First-principles data

Within GGA-PBEsol, Ba1 Ca1 F4 [Cmcm] (remark: without LO-TO splitting) is found to have a maximum zone-center phonon frequency (no LO-TO splitting) of 517 cm⁻¹.

Experimentally, Fe1 H6 Mg2 (Fm-3m) has a highest zone-centre phonon of 1873 cm⁻¹ (Raman and inelastic neutron scattering). Fe1 H6 Mg2 [Fm-3m] was studied in GGA-PBEsol (remark: without LO-TO splitting), where its maximum zone-center phonon frequency (no LO-TO splitting) equals 1924 cm⁻¹.

Within r²SCAN, Ag1 In1 Se1 [Cmcm] (at the lattice parameters of KInSe) (remark: without LO-TO splitting) is found to have a maximum zone-center phonon frequency (no LO-TO splitting) of 180 cm⁻¹.

Within rev-vdW-DF2, Ag1 Ca2 Ga1 [Fm-3m] (remark: without LO-TO splitting) is found to have a maximum zone-center phonon frequency (no LO-TO splitting) of 192 cm⁻¹.

Within Stillinger-Weber (force field), Cd4 Hg1 S3 Te2 [R3m] (sheared by +6.75% between the [11-20] and [1-100] axes) (remark: without LO-TO splitting) is found to have a maximum zone-center phonon frequency (no LO-TO splitting) of 356 cm⁻¹.

In3Al2P4Sb [R3m] (+3% biaxial strain in the (0001) plane) was studied in GGA-PBEsol (remark: without LO-TO splitting), where its maximum zone-center phonon frequency (no LO-TO splitting) equals 420 cm⁻¹.

Within GGA-PBEsol, In1 Ti5 [P-62m] (under biaxial strain of +1% in the (0001) plane, other dimensions fixed) (remark: without LO-TO splitting) is found to have a maximum zone-center phonon frequency (no LO-TO splitting) of 244 cm⁻¹.

PdIn2 [P4/nmm] was studied in GGA-PBEsol (remark: without LO-TO splitting), where its maximum zone-center phonon frequency (no LO-TO splitting) equals 171 cm⁻¹.

Within rVV10, Hf1 S3 Se5 V3 [P3m1] (at the lattice parameters of HfSn3S3Se5) (remark: without LO-TO splitting) is found to have a maximum zone-center phonon frequency (no LO-TO splitting) of 273 cm⁻¹.

Within PET-OMAD-S (machine-learned potential), Ga2 Mg1 Sc3 [P4/mmm] (remark: without LO-TO splitting) is found to have a maximum zone-center phonon frequency (no LO-TO splitting) of 259 cm⁻¹.

Within GGA-PBEsol, O2 S1 Sc2 [P-3m1] (remark: without LO-TO splitting) is found to have a maximum zone-center phonon frequency (no LO-TO splitting) of 507 cm⁻¹.

YScIn2N4 [P4/mmm] was studied in HSE (remark: without LO-TO splitting), where its maximum zone-center phonon frequency (no LO-TO splitting) equals 528 cm⁻¹.